β-cristobalite SiO2 (space group I-42d, tetragonal), +2.4% (100) biaxial strain, out-of-plane dimension fixed
functional: HSE06
calculated band gap: 7.31 eV
measured: unstrained SiO2 (quartz, P3121): band gap 9.0 eV (approximate)

Mn3PtPdNi7 (space group Pmmm, orthorhombic)
functional: WC
calculated band gap: 0.00 eV

Tl2InBr4Cl (space group I4mm, tetragonal), at the lattice parameters of Cs2InBr4Cl
functional: HSE06
calculated band gap: 4.09 eV

wolframite-type GaTaO4, (010) in-plane biaxial strain of +2%
functional: rev-vdW-DF2
calculated band gap: 3.32 eV
measured: unstrained GaTaO4 (P2/c): band gap 4.61 eV (powder, diffuse reflectance)

Ga5AlB2N8 (space group P3m1)
functional: HSE06
calculated band gap: 3.98 eV

HfFePd6 (space group P4/mmm, tetragonal), (001) in-plane biaxial strain of -0.8%
functional: r²SCAN+rVV10
calculated band gap: 0.00 eV

C10H4Br2N4S4 (space group P2_1/c, monoclinic), P = 3 GPa
functional: SG4
calculated band gap: 1.22 eV

Ti3Mo5 (space group Im-3m, cubic), at the lattice parameters of V3Mo5
functional: HSE06
calculated band gap: 0.00 eV

V4PbC2As (space group P-6m2, hexagonal), at the lattice parameters of V4GaC2As
functional: PBEsol+DMFT
calculated band gap: 0.00 eV

YCuHf2N4 (space group Cmcm, orthorhombic)
functional: HSE06
calculated band gap: 0.96 eV

TaPd (space group P4/mmm, tetragonal)
functional: HSE06
calculated band gap: 0.00 eV

SO2 (space group Aea2, orthorhombic), P = 6 GPa
functional: HSE12s
calculated band gap: 3.72 eV